DFT results

formula  symmetry  case  measured  functional  remark  result
Mo5SiB2  I4/mcm  -  shear modulus 151 GPa (single crystal, isotropic average of single-crystal elastic constants), Young's modulus 390.3 GPa (nanoindentation)  r2SCAN  -  modulus of rigidity 156 GPa; Young's modulus of elasticity 395 GPa
In5P3S3  #25  temperature: 300  -  Boltzmann equation in PET-MAD, on a structure that the potential relaxed and DFT didn't  -  mean phonon thermal conductivity κ_ph at 300 K from the Peierls-Boltzmann equation with a learned interatomic potential 8.60 W m-1 K-1; lattice thermal conductivity along the most conductive direction at 300 K from the Boltzmann transport equation with a machine-learned potential 13.28 W m-1 K-1; lattice thermal conductivity along the least conductive direction at 300 K (BTE, machine-learned potential) 5.01 W m-1 K-1; ratio of largest to smallest principal lattice thermal conductivity at 300 K from the phonon Boltzmann equation with a machine-learnt potential 2.65; isotropic average of κ_l at 300 K in the absence of isotopic disorder (MLFF-based Boltzmann transport calculation) 8.63 W m-1 K-1; mode-averaged relative phonon linewidth ⟨Γ/ω⟩ (MLFF + BTE, 300 K) 1.03 %
zirconium antimonide (Zr3Sb)  #82  gap: HSE06, wavelength: 365, period: 100, width: 30, height: 150  -  an index that was given by hand  with an index that was given by hand  WGP ER (λ = 365 nm) 25.1 dB; pass-axis transmittance of the wire grid at 365 nm 66 %; optical constant n of the film at a wavelength of 365 nm 1.99; k_film(365 nm) 2.64
In2HfS3  P21/m  -  -  r2SCAN  -  modulus of rigidity 11 GPa; Young's modulus of elasticity 28 GPa